PrGdCu2O2S2 (space group P4mm)
functional: r²SCAN
CBM effective mass: 0.42 m₀

Ga$_3$RbCs (space group I4/mmm)
functional: r²SCAN
CBM effective mass: 0.16 m₀

Si (space group C2/m)
functional: r²SCAN
CBM effective mass: 0.29 m₀
observed: Si (Fd-3m): electron mass 0.191 mₑ (the transverse mass)

GaInAg$_2$Te$_4$ (space group I$\bar{4}$)
functional: r2SCAN+rVV10
CBM effective mass: 0.09 m₀

BaZn$_2$Se$_2$O$_6$Cl$_2$ (space group R$\bar{3}$m)
functional: r²SCAN
CBM effective mass: 1.70 m₀

Fr2Zr(PO4)2 (space group P-3m1)
functional: r²SCAN
CBM effective mass: 1.40 m₀

InKCs$_2$As$_2$ (space group Ibam)
functional: r2SCAN+rVV10
CBM effective mass: 0.19 m₀

Dy$_3$ONS$_2$ (space group C2/m)
functional: r²SCAN
CBM effective mass: 1.00 m₀

AlSrB$_3$O$_6$F$_2$ (space group P2$_1$/c)
functional: r²SCAN
CBM effective mass: 0.59 m₀

NiGe(BO3)2 (space group R-3)
functional: r2SCAN+U
CBM effective mass: 6.80 m₀

PaLiAsN (space group P4/nmm)
functional: r²SCAN
CBM effective mass: 0.95 m₀

NaEuGeO4 (space group Pnma)
functional: r²SCAN
CBM effective mass: 20.00 m₀

CaLi$_6$I$_8$ (space group Fm$\bar{3}$m)
functional: r2SCAN+rVV10
CBM effective mass: 0.97 m₀

YCaPS (space group R3m)
functional: r²SCAN
CBM effective mass: 0.33 m₀

SrUO3 (space group Pnma)
functional: r2SCAN+U
CBM effective mass: 2.20 m₀

MnOHF (space group R3m)
functional: r2SCAN+U+rVV10
CBM effective mass: 0.51 m₀

C$_4$H$_5$N$_2$O$_3$P (space group P2$_1$/c)
functional: r2SCAN+rVV10
CBM effective mass: 3.60 m₀

Th$_3$PN$_3$ (space group R$\bar{3}$)
functional: r²SCAN
CBM effective mass: 0.50 m₀

MgCr$_3$S$_6$O$_{24}$ (space group P1)
functional: r2SCAN+U
CBM effective mass: 31.00 m₀

Mg$_3$Cd$_2$O$_6$H$_2$ (space group P$\bar{3}$m1)
functional: r2SCAN+rVV10
CBM effective mass: 0.38 m₀

C$_{22}$H$_{16}$N$_2$O$_{12}$ (space group P$\bar{1}$)
functional: r2SCAN+rVV10
CBM effective mass: 3.00 m₀

RhCoTi$_2$Sb$_2$ (space group Pm)
functional: r²SCAN
CBM effective mass: 2.60 m₀

C$_{15}$H$_{12}$N$_2$O$_6$ (space group P$\bar{1}$)
functional: r2SCAN+rVV10
CBM effective mass: 16.00 m₀

CaFrAsO$_4$ (space group P2$_1$/m)
functional: r²SCAN
CBM effective mass: 0.42 m₀